- Sn3P2 [Pn-3m]: MACE-MPA-0 (machine-learned potential) volume 28 Å³/atom
- NbSi$_{7}$C$_{8}$ [P3m1], biaxial ε$_{∥}$ = -1.5%, (0001) plane: DFT-PBEsol volume 11 Å³/atom
- Y4HfZrO10 [Amm2], +0.75% biaxial strain in the (100) plane: DFT-PBE volume 16 Å³/atom
- KF [Fm-3m]: PBE+D3 volume 20 Å³/atom; vs observed: volume 19.11 Å³/atom (diffraction)
- SrGeS$_{3}$ [R32]: DFT (r2SCAN) volume 24 Å³/atom
- Zn$_{3}$S$_{2}$Se [P3m1], biaxial ε$_{∥}$ = +3%, (0001) plane: DFT-PBE volume 22 Å³/atom
- Ag2AuIn [Fm-3m]: PET-OMat-S (machine-learned potential) volume 19 Å³/atom
- ordered Sc$_{0.8}$Al$_{0.2}$N [R$\bar{3}$m]: DFT (r2SCAN) volume 11 Å³/atom